We ran DFT (PBEsol) on chalcopyrite ZnGeAs2 (I-42d) (remark: without LO-TO splitting) and found that its ω<sub>max</sub>(Γ) is 268 cm⁻¹. As measured, ZnGeAs2 (I-42d) has a highest zone-centre phonon of 276 cm⁻¹ (room-temperature micro-Raman).